Calculated properties

Task: estimate the GGA-PBE result for orthorhombic GeSi2O6 in C222, no. 21.
Answer: computed smallest direct gap 4.958 eV

Q: What does optB88-vdW give for PbSnHf2O6 in P4/mmm (remark: doubtful)?
A: The electron effective mass is 0.27 electron masses.

Task: estimate the PET-OMAD-S (machine-learned potential) result for rhombohedral HgIn in R-3m, no. 166.
Answer: volume 24.5 Å³ per atom
Measurements on it find a volume of 24.25 Å³/atom (diffraction).

Q: What does PET-OMat-S (machine-learned potential) give for rhombohedral CdCoSe2 in R3m, no. 160?
A: The formation energy is -0.24 eV per atom.

Task: estimate the PET-OMat-S (machine-learned potential) result for monoclinic YInB2N4 in Cm, no. 8.
Answer: shear modulus (Hill average) 35.88 GPa, Young's modulus (Hill average) 97.26 GPa, Poisson's ratio (Hill average) 0.355, longitudinal speed of sound in a polycrystal 5.928 km/s, transverse speed of sound in a polycrystal 2.807 km/s and elastic Debye temperature 401.7 K

Q: What does HSE06@PBE give for trigonal GeBi2Sb2S7 in P3m1, no. 156?
A: The computed band gap is 0.96 eV.

Task: estimate the PBE+D3 result for LiInO2 in I41/amd (-1.2% biaxial strain in the (001) plane).
Answer: volume 11.2 Å³ per atom

Task: estimate the mBJ result for tetragonal GaAl6BP8 in P-42m, no. 111.
Answer: hole mass (harmonic mean over directions) 0.400 m_e